Calculated properties

Formula, Space group, System, Functional, Remark, Result, measured
HfTiO4, P-421m, -, GLLB-SC, -, hole effective mass mh* harmonically averaged over directions 3.015 m0, -
Ni3Sn2Sb2, "C2/m, #12", -, DFT (PBEsol), -, V/N 17.8 A^3/atom, -
MgCdZn2O4, "Pm, #6", -0.8% biaxial strain in the (001) plane, DFT (PBE), -, V/N 13.3 A^3/atom, -
MgAl2S2Se2, "R-3m, #166", -1.6% biaxial strain in the (0001) plane, hybrid DFT (HSE06), -, calculated bandgap energy 3.27 eV, -
ZrGeSi2O8, "P3, #143", -, DFT (r2SCAN), -, formation energy -2.79 eV atom⁻¹, -
ScLuO3, "R3, #146", -, MACE-MPA-0 (machine-learned potential), -, S-wave velocity of the polycrystalline material 3.409 km/s; elastic Debye temperature θD 484.6 K, -
zinc-blende CdSe, "F-43m, #216", -, GW (G0W0 from PBE), -, calculated bandgap energy 1.12 eV, "band gap = 1.7 eV (sphalerite, 300 K, direct)"
trirutile MgSb2O6, -, -, PBEsol+D3(BJ), doubtful: it includes the strain energy of another functional's geometry, formation energy -1.91 eV atom⁻¹, "formation enthalpy = -1733 kJ/mol (at 298 K, from the Gibbs energy and entropy)"
Ru2Ir5Co5, "P3m1, #156", -, PET-OMat-S (machine-learned potential), -, formation energy 0.07 eV atom⁻¹, -
MgScGaO4, "Imma, #74", -, MACE-MPA-0 (machine-learned potential), -, min. optical phonon freq. at Γ (imag. as negative) 112.2 cm⁻¹, -
ZrSn3Se8, "P-3m1, #164", "+1.5% biaxial strain in the (0001) plane, other dimensions held", rVV10, -, energy relative to the unstrained structure 4.463 meV atom⁻¹; mean in-plane stress (negative in compression) 1.718 GPa, -
W2Sn2S5Te3, "P3m1, #156", -0.5% biaxial strain in the (0001) plane, rev-vdW-DF2, -, calculated bandgap energy 0.00 eV, -
Pb2ZrGeO6, "Amm2, #38", "-3.6% biaxial strain in the (100) plane, other dimensions held", DFT (PBE), -, energy relative to the unstrained structure 19.79 meV atom⁻¹; mean in-plane stress (negative in compression) -7.000 GPa, -
Sc2BN3, P3m1, -, DFT (PBEsol), -, calculated bandgap energy 1.87 eV, -
K2PbCuI6, "Fm-3m, #225", -, SevenNet-0 (machine-learned potential), -, V/N 42.8 A^3/atom, -
La2CoAlO6, P4/mmm, +1% biaxial strain in the (100) plane, DFT (PBE), -, length of lattice vector c 3.861 angstrom; density 6.766 g cm⁻³; mean nearest-neighbor separation 2.066 angstrom; shortest Al nearest-neighbour distance 1.903 angstrom; longest Al bond length in the first coordination shell 1.931 angstrom; lattice strain Δd/d0 of the (100) planes -0.629 %, -
ZnGeN2, "R-3m, #166", -, DFT (PBE), without LO-TO splitting, ω_max(Γ) 612 cm⁻¹, "ZnGeN2 (Pna21): highest zone-centre phonon = 785.9 cm⁻¹ (single crystal, polarized micro-Raman)"
CuGeO2, "P4/nmm, #129", on the lattice of SnGeO2, DFT (r2SCAN), -, average DOS within approximately ±0.2 eV of the Fermi level 0.241 states/eV per atom, -
LaLuO3, "R-3c, #167", -, DFT (r2SCAN), -, formation energy -3.79 eV atom⁻¹, -
AuSe2NbO7, "Cmcm, #63", -, r2SCAN+D3(BJ), -, formation energy -1.26 eV atom⁻¹, -
B20 FeSi, -, -, hybrid DFT (HSE06), "doubtful: the step to a band edge, which was taken from another method's bands, may not hold here", calculated bandgap energy 1.44 eV, "band gap = 0.06 eV (B20, approximate value)"
WTaS2Se2, "P-6m2, #187", +3.38% shear strain between [11-20] and [0001], PBE+D3(BJ), -, average DOS within approximately ±0.2 eV of the Fermi level 0.449 states/eV per atom; energy relative to the unstrained structure 1.079 meV atom⁻¹; shear stress 0.495 GPa, -
WMoSeTe2S, "P3m1, #156", +1.5% biaxial strain in the (0001) plane, DFT (r2SCAN), -, calculated bandgap energy 0.38 eV, -
Ag2S, "Cmcm, #63", -0.8% biaxial strain in the (001) plane, DFT (PBEsol), -, V/N 19.3 A^3/atom, unstrained Ag2S (P21/c): volume = 18.95 Å³/atom (diffraction)